cubic La3Sn (Pm-3m)
functional: PET-OMAD-S (machine-learned potential)
mean atomic volume: 30.2 Å^3/atom
experiment: volume 33.65 Å³/atom (diffraction)

K2CdZnBi2 (P-6m2)
functional: WC
remark: without LO-TO splitting
highest optical phonon frequency at Γ: 167 1/cm

rhombohedral Nb2Zr3N5 (R-3m), at the lattice parameters of Hf2Zr3N5
functional: optB86b-vdW
electronic DOS in a window of about ±0.2 eV centered on the Fermi energy: 0.410 states/eV per atom

Al2GaP2As (P3m1), -1.5% biaxial strain in the (10-10) plane
functional: PBE
direction-averaged hole mass mh (harmonic mean): 0.214 m_e
strain energy: 5.002 meV atom⁻¹
mean in-plane stress (negative in compression): -2.440 GPa

Sn2GeSi (P-4m2)
functional: PET-OMAD-S (machine-learned potential)
mean atomic volume: 27.7 Å^3/atom

NbSnTe4 (P3m1), +1.5% biaxial strain in the (0001) plane
functional: rVV10
lattice parameter a: 4.018 angstrom
cell length c: 13.58 angstrom
density: 6.314 g/cm^3
mean nearest-neighbour distance: 2.937 angstrom
minimum first-shell coordination distance d_min of Te: 2.891 angstrom
maximum distance from Te to its first-shell neighbors: 2.987 angstrom

hexagonal hafnium(IV) silicate (P-6m2), -3% (0001) biaxial strain
functional: PET-OMAD-S (machine-learned potential)
strain energy: 16.79 meV atom⁻¹
mean in-plane stress (negative in compression): -3.860 GPa

hexagonal tantalum diboride, +1.5% (0001) biaxial strain
functional: PBE
remark: without LO-TO splitting
highest optical phonon frequency at Γ: 744 1/cm

CoZnO2 (P3m1), +2.4% biaxial strain in the (0001) plane
functional: PBEsol
lattice parameter a: 3.263 angstrom
cell length c: 15.19 angstrom
density: 5.560 g/cm^3
mean nearest-neighbour distance: 1.959 angstrom
minimum first-shell coordination distance d_min of Co: 1.925 angstrom
maximum distance from Co to its first-shell neighbors: 1.996 angstrom

monoclinic Li4SiGeO6 (Cm)
functional: vdW-DF2
effective mass of electrons: 0.64 m_e

tetragonal WO3 (P4/ncc), at 4 GPa
functional: PET-OMat-S (machine-learned potential)
mean atomic volume: 13.6 Å^3/atom
experiment: WO3 (P4/ncc) at ambient pressure: volume 13.74 Å³/atom (diffraction)

monoclinic hafnium germanate (P21/c)
functional: LAK
effective mass of electrons: 0.43 m_e

rhombohedral MnSnCl6 (R3), +3% (0001) biaxial strain
functional: HSE06
largest on-site spin moment: 4.558 μ_B

orthorhombic Pb2HfTiO6 (Pmm2), under uniaxial strain of +2% in the [010] direction
functional: PBEsol
maximum distance from Ti to its first-shell neighbors: 2.026 angstrom
average strain perpendicular to the loading direction: -0.602 %

tetragonal Fe3CoPtNi (P4mm)
functional: EAM (force field)
remark: doubtful: it relaxed to a cell whose proportions differ from the given one's by over 8%
C44: 120.6 GPa
ν_VRH: 0.342

monoclinic CdSnO2 (Pm)
functional: HSE06@PBE
calculated smallest direct gap: 1.246 eV

Ge5Si3 (P3m1), -0.5% uniaxial strain along [11-20]
functional: PET-OMAD-S (machine-learned potential)
mean atomic volume: 21.5 Å^3/atom

tetragonal NbZrTi2O8 (I-4m2)
functional: PW91
remark: doubtful
electronic DOS in a window of about ±0.4 eV centered on the Fermi energy: 0.314 states/eV per atom

rhombohedral ZrTaV2N4 (R-3m)
functional: PBE
electronic DOS in a window of about ±0.2 eV centered on the Fermi energy: 0.574 states/eV per atom

tetragonal Sr2NbHfO6 (P4/mmm)
functional: PBE
electronic DOS in a window of about ±0.2 eV centered on the Fermi energy: 0.229 states/eV per atom

rhombohedral Hf2Ti2CN3 (R3m), +1% (0001) biaxial strain
functional: PET-OMat-S (machine-learned potential)
mean atomic volume: 11.0 Å^3/atom

Ga3AlAs4 (Cm), +3% uniaxial strain along [001]
functional: PET-OMat-S (machine-learned potential)
mean atomic volume: 24.1 Å^3/atom

orthorhombic SrCaTa2O6 (Imm2)
functional: r2SCAN+rVV10
electronic DOS in a window of about ±0.2 eV centered on the Fermi energy: 0.271 states/eV per atom

monoclinic NiTi, -1.5% (010) biaxial strain
functional: PET-MAD-S 1.6 (machine-learned potential)
strain energy: 3.052 meV atom⁻¹
mean in-plane stress (negative in compression): -2.451 GPa